Simulation summary

formula & symmetry & case & functional & result & expt. \\
\hline
TaNbVN3 & P3m1 & - & DFT-LDA & lattice parameter a 2.858 Å; lattice parameter c 8.307 Å; ρ$_{calc}$ 10.37 g/cc; nearest-neighbor distance averaged over all atoms 2.137 Å; d$_{min}$(V–first shell) 2.084 Å; maximum distance from V to its first-shell neighbors 2.091 Å & - \\
Au$_{4}$N$_{3}$Cl$_{3}$ & #5 & +1% uniaxial deformation along [010] & DFT (PBEsol) & lattice parameter a 11.86 Å; unit-cell edge length b 5.662 Å; lattice parameter c 6.836 Å; ρ$_{calc}$ 8.282 g/cc; nearest-neighbor distance averaged over all atoms 2.122 Å; d$_{min}$(Cl–first shell) 2.369 Å & - \\
HfTiSe2Te2 & P3m1 & -1.5% biaxial strain in the (0001) plane & r2SCAN+D3(BJ) & lattice parameter a 3.702 Å; lattice parameter c 12.97 Å; ρ$_{calc}$ 6.901 g/cc; nearest-neighbor distance averaged over all atoms 2.665 Å; d$_{min}$(Se–first shell) 2.543 Å; maximum distance from Se to its first-shell neighbors 2.629 Å & - \\
manganese(IV) oxide (MnO$_{2}$) & #58 & - & DFT (PBEsol) & lattice parameter a 4.330 Å; unit-cell edge length b 4.417 Å; lattice parameter c 2.832 Å; ρ$_{calc}$ 5.331 g/cc; nearest-neighbor distance averaged over all atoms 1.867 Å & MnO2 (phase not stated): density = 5026 kg/m³ (298 K) \\
BaCo$_{2}$Si$_{2}$O$_{8}$ & #1 & - & PBE+U & lattice parameter a 5.354 Å; unit-cell edge length b 5.407 Å; lattice parameter c 8.078 Å & - \\
PbZrO3 & Pbam & - & r2SCAN meta-GGA & lattice parameter a 5.915 Å; unit-cell edge length b 11.83 Å; lattice parameter c 8.226 Å; ρ$_{calc}$ 7.997 g/cc; nearest-neighbor distance averaged over all atoms 2.156 Å; minimum distance from Pb to any other atom 2.422 Å & a = 4.16, c = 4.11 Å (perovskite, on the paper's own axes), density = 8.3 g/cm³ \\
orthorhombic MgSiN2 & Pna21 & - & DFT (PBEsol) & lattice parameter a 5.277 Å; unit-cell edge length b 6.470 Å; lattice parameter c 4.994 Å; ρ$_{calc}$ 3.132 g/cc; nearest-neighbor distance averaged over all atoms 1.827 Å; d$_{min}$(N–first shell) 1.738 Å & a = 5.272, b = 6.473, c = 4.986 Å (300 K, time-of-flight neutron powder diffraction, on the paper's own axes), density = 3140 kg/m³ (ceramic, 300 K) \\
Al$_{5}$P$_{3}$As$_{2}$ & #160 & - & DFT (PBE) & lattice parameter a 3.956 Å; lattice parameter c 48.46 Å; ρ$_{calc}$ 2.864 g/cc; nearest-neighbor distance averaged over all atoms 2.402 Å & - \\
Eu$_{2}$Zn$_{3}$Ge & #26 & - & PBE+U & lattice parameter a 4.604 Å; unit-cell edge length b 7.897 Å; lattice parameter c 7.599 Å & - \\
CoPtPd2Si4 & Pm & - & DFT (PBE) & lattice parameter a 5.513 Å; unit-cell edge length b 3.449 Å; lattice parameter c 6.008 Å; ρ$_{calc}$ 8.420 g/cc; nearest-neighbor distance averaged over all atoms 2.375 Å; ∠(a, c) of the conventional cell 90.52 deg & - \\
HfNbAlC & #164 & - & DFT (PBE) & lattice parameter a 3.199 Å; lattice parameter c 14.15 Å; ρ$_{calc}$ 8.218 g/cc; nearest-neighbor distance averaged over all atoms 2.393 Å & - \\
YLuO$_{3}$ & #194 & -1.2% uniaxial deformation along [0001] & DFT (PBEsol) & lattice parameter a 3.647 Å; lattice parameter c 12.46 Å; ρ$_{calc}$ 7.218 g/cc; nearest-neighbor distance averaged over all atoms 2.168 Å; d$_{min}$(Lu–first shell) 2.105 Å; maximum distance from Lu to its first-shell neighbors 2.160 Å & - \\
LaKO$_{2}$ & #194 & P = 1.5 GPa & r2SCAN meta-GGA & lattice parameter a 3.738 Å; lattice parameter c 14.36 Å; ρ$_{calc}$ 4.013 g/cc; nearest-neighbor distance averaged over all atoms 2.442 Å & LaKO2 (α-NaFeO2 type, R-3m) at ambient pressure: density = 4.68 g/cm³ (powder, directly measured, not X-ray density) \\
Li$_{16}$Nb$_{2}$N$_{8}$O & #148 & (0001) plane strained biaxially by -1.6% & DFT (PBE) & lattice parameter a 5.879 Å; lattice parameter c 25.81 Å; ρ$_{calc}$ 2.740 g/cc; nearest-neighbor distance averaged over all atoms 2.000 Å; d$_{min}$(O–first shell) 2.011 Å; maximum distance from O to its first-shell neighbors 2.012 Å & unstrained Li16Nb2N8O (R-3): a = 5.984 Å (single crystal, single-crystal diffraction) \\
ScGaN2 & R-3m & -1% biaxial strain in the (0001) plane & DFT (PBE) & lattice parameter a 3.110 Å; lattice parameter c 15.02 Å; ρ$_{calc}$ 5.650 g/cc; nearest-neighbor distance averaged over all atoms 2.176 Å; d$_{min}$(Sc–first shell) 2.216 Å; maximum distance from Sc to its first-shell neighbors 2.216 Å & - \\
FeIrNi2 & Pmm2 & - & DFT (PBE) & lattice parameter a 3.624 Å; unit-cell edge length b 3.682 Å; lattice parameter c 7.293 Å; ρ$_{calc}$ 12.47 g/cc; nearest-neighbor distance averaged over all atoms 2.534 Å; d$_{min}$(Ir–first shell) 2.565 Å & - \\
WMo & #166 & - & DFT (PBEsol) & lattice parameter a 2.972 Å; lattice parameter c 12.49 Å; ρ$_{calc}$ 14.59 g/cc; nearest-neighbor distance averaged over all atoms 2.697 Å; d$_{min}$(W–first shell) 2.697 Å; maximum distance from W to its first-shell neighbors 2.972 Å & - \\
HfNiSi$_{2}$ & #25 & P = 20 GPa & DFT (PBEsol) & lattice parameter a 3.648 Å; unit-cell edge length b 12.45 Å; lattice parameter c 4.556 Å; ρ$_{calc}$ 9.413 g/cc; nearest-neighbor distance averaged over all atoms 2.375 Å; d$_{min}$(Si–first shell) 2.268 Å & - \\
hafnium germanate (HfGeO$_{4}$) & #113 & (001) plane strained biaxially by +1.2% & DFT (PBEsol) & lattice parameter a 4.670 Å; lattice parameter c 6.084 Å; ρ$_{calc}$ 7.889 g/cc; nearest-neighbor distance averaged over all atoms 1.936 Å; d$_{min}$(Hf–first shell) 2.052 Å; maximum distance from Hf to its first-shell neighbors 2.088 Å & - \\
Co$_{4}$GaGe$_{3}$ & #146 & - & DFT (PBEsol) & lattice parameter a 6.447 Å; lattice parameter c 8.011 Å; ρ$_{calc}$ 9.041 g/cc; nearest-neighbor distance averaged over all atoms 2.358 Å; d$_{min}$(Ga–first shell) 2.412 Å; maximum distance from Ga to its first-shell neighbors 2.822 Å & - \\
Pb$_{2}$MnS$_{3}$ & #12 & (100) plane strained biaxially by +0.8% & DFT (PBEsol) & lattice parameter a 6.773 Å; unit-cell edge length b 3.957 Å; lattice parameter c 10.01 Å; ρ$_{calc}$ 7.001 g/cc; nearest-neighbor distance averaged over all atoms 2.755 Å; d$_{min}$(S–first shell) 2.601 Å & - \\
K3NaCrCl6 & R-3m & - & r2SCAN meta-GGA & lattice parameter a 12.71 Å; lattice parameter c 6.786 Å; ρ$_{calc}$ 2.125 g/cc; nearest-neighbor distance averaged over all atoms 2.702 Å; d$_{min}$(Cl–first shell) 2.524 Å; maximum distance from Cl to its first-shell neighbors 2.524 Å & - \\
Ti$_{4}$MoAl$_{3}$ & #8 & (100) plane strained biaxially by -2% & r2SCAN meta-GGA & lattice parameter a 10.12 Å; unit-cell edge length b 9.006 Å; lattice parameter c 2.778 Å; ρ$_{calc}$ 4.842 g/cc; nearest-neighbor distance averaged over all atoms 2.695 Å; d$_{min}$(Ti–first shell) 2.670 Å & - \\
AgTe$_{2}$Se & #139 & -3% uniaxial deformation along [001] & r2SCAN meta-GGA & lattice parameter a 5.868 Å; lattice parameter c 5.953 Å; ρ$_{calc}$ 7.161 g/cc; nearest-neighbor distance averaged over all atoms 2.934 Å; d$_{min}$(Te–first shell) 2.934 Å; maximum distance from Te to its first-shell neighbors 2.977 Å & - \\